Computed values

According to DFT-PBEsol, orthorhombic BrCsF2 [Pnnm, #58] (P = 4 GPa) has a mean electronic dielectric constant ε_∞ of 2.877 and a directionally averaged long-wavelength refractive index of 1.696.
According to rVV10, monoclinic As4Se3Te3 [Cm, #8] ((100) biaxial strain, ε = -1%) has a calculated electronic band gap of 0.26 eV. Experiment gives unstrained As2Se1.5Te1.5 (alloy, amorphous) an optical gap of 0.94 eV (optical absorption edge).
At the HISS level, monoclinic cobalt silver telluride CoAgTe4 [P2/m, #10] (P = 0.5 GPa) shows a calculated electronic band gap of 0.00 eV.
According to DFT-r2SCAN, L21 Ru2SiV (P = 7.5 GPa) (remark: not the ground state) has a DOS within ~0.2 eV of E_F of 0.530 states/eV per atom, a mean magnitude of the group velocity on the Fermi surface of 2.216 10⁵ m/s, a spin polarization ratio near the Fermi energy of 98.75 % and a maximum atom-resolved spin moment of 1.016 μB.
According to mBEEF, In4NSb3 [P3m1] has a DOS within ~0.2 eV of E_F of 0.167 states/eV per atom.
According to rev-vdW-DF2, hexagonal Zr-Au-In compound ZrAuIn [P-6m2, #187] (remark: doubtful: the cell's symmetry or starting geometry may have kept it from a lower structure) has a DOS within ~0.4 eV of E_F of 0.617 states/eV per atom.
At the DFT-PBEsol level, cubic Gd-Mn-Co compound GdMnCo4 [F-43m, #216] (remark: not the ground state; without LO-TO splitting) shows a highest optical phonon frequency at Γ of 327 cm-1.
According to DFT (LDA), trigonal palladium gold indium antimonide PdAu2InSb [P3m1, #156] has a cell volume per atom of 20.1 Å3/atom.
According to M05-2X, monoclinic scandium aluminum nitride ScAlN2 [C2/m, #12] has a calculated electronic band gap of 5.52 eV.
According to DFT (LDA), cubic GeN2 [Pa-3, #205] (in the unit cell of SiN2) has a lowest zone-center optical phonon frequency (negative if imaginary) of 248.6 cm-1.
According to DFT-PBEsol, W3Ru [Pm-3n] (remark: without LO-TO splitting) has a highest optical phonon frequency at Γ of 262 cm-1.
At the PET-OMat-S (machine-learned potential) level, Heusler TiRu2Al [Fm-3m] shows a cell volume per atom of 14.1 Å3/atom.
According to DFT-HSE06, hexagonal cesium actinium selenide CsAcSe2 [P6_3/mmc, #194] has a calculated smallest direct gap of 3.495 eV.
According to DFT-HSE06, PtCu4 [I4/m] has a calculated electronic band gap of 0.00 eV.
According to DFT-r2SCAN, rhombohedral copper indium sulfide [R3m, #160] has an E − E(I-42d) of 72.82 meV/atom.
At the DFT-HSE06 level, triclinic AlSeTe3TlZn [P1, #1] shows an a-axis lattice constant of 5.962 Å, a unit-cell edge length b of 5.959 Å, a unit-cell parameter c of 7.428 Å, a ρ_calc of 5.741 g/cc and a mean nearest-neighbor separation of 2.566 Å.
According to SevenNet-0 (machine-learned potential), orthorhombic NbO4Sb [Cmc2_1, #36] has a cell volume per atom of 14.7 Å3/atom. Experiment gives NbO4Sb (Pna21) a volume of 13.47 Å³/atom (diffraction).
According to DFT-PBEsol, tetragonal calcium hafnium sulfide Ca2HfS4 [I4/mmm, #139] has a lowest zone-center optical phonon frequency (negative if imaginary) of -114.5 cm-1, an absorption edge at α = 10 μm⁻¹ of 1.945 eV, a reflectivity at 589 nm of 31.27 %, an index of refraction at 589 nm of 3.442, an optical extinction coefficient at a wavelength of 589 nm of 0.550 and an index of refraction at 193 nm of 2.016.
At the DFT-r2SCAN level, tetragonal beryllium gold bromide BeAu2Br4 [I-42m, #121] shows an E_form of -0.51 eV atom⁻¹.
At the MN12-SX level, orthorhombic GeSi3 [Pmmn, #59] (+3% biaxial strain parallel to (001), zero out-of-plane strain) shows a calculated electronic band gap of 0.68 eV.
At the WC level, PdCuS2 [Pmna] shows a DOS within ~0.2 eV of E_F of 0.289 states/eV per atom.
At the DFT-HSE06 level, tetragonal Ag2Br3INa2 [P4/mmm, #123] shows an electron band mass of 0.25 m₀.
According to DFT (LDA), D03 triiron silicide has a net magnetization of 1.18 Bohr magnetons per atom. Measurements on it find a saturation moment per atom of 1.21 μB (D0_3 (AlFe3 type), 6.5 K).
At the DFT-HSE06 level, tetragonal barium indate [P4/mmm, #123] shows a calculated electronic band gap of 1.45 eV. Experiment gives Ba2In2O5 (Ima2) an optical gap of 2.94 eV (at an unstated temperature, by diffuse reflectance spectroscopy, on a polycrystal).